hybrid DFT (HSE06) run on CdZn3O4 (space group P-4m2, #115), -0.5% uniaxial strain along [001] finished: volume = 12.9 Å³/atom
r²SCAN+D3(BJ)-ATM run on Rb2YScS4 (space group P2/m) finished: hole mass (harmonic mean over directions) = 0.558 m_e
DFT-PBEsol run on CaMn2P2 (space group P-3m1, #164), -0.75% uniaxial strain along [0001] finished: density of states within about 0.2 eV of the Fermi level = 0.672 states/eV per atom, spin polarisation near the Fermi level = 11.75 %, largest spin moment on one atom = 1.644 μB, energy relative to the unstrained cell = 0.476 meV/atom, uniaxial stress, positive in tension = -1.223 GPa [experiment: unstrained CaMn2P2 (P-3m1): ordered moment 4.2 μB (single crystal, for Mn, 6 K, single-crystal neutron diffraction)]
HSEsol run on PdGa (space group Pm-3m) finished: computed band gap = 0.00 eV
r²SCAN+SOC run on L12 NbRh3, -1% biaxial strain in the (111) plane finished: volume = 14.2 Å³/atom [experiment: unstrained NbRh3 (Pm-3m): volume 14.34 Å³/atom (diffraction)]
DD-r²SCANH run on Cs3Ag2Cl2Br3 (space group I4/mmm, #139) finished: computed band gap = 5.39 eV
hybrid DFT (HSE06) run on ZrCuSn (space group P63mc, #186), +1.5% biaxial strain in the (0001) plane finished: lowest optical phonon at the zone centre (negative if imaginary) = 81.18 cm⁻¹
r²SCAN+D3(BJ)-ATM run on wurtzite CdS, +2% uniaxial strain along [0001], other dimensions held finished: energy relative to the unstrained cell = 2.944 meV/atom, uniaxial stress, positive in tension = 1.868 GPa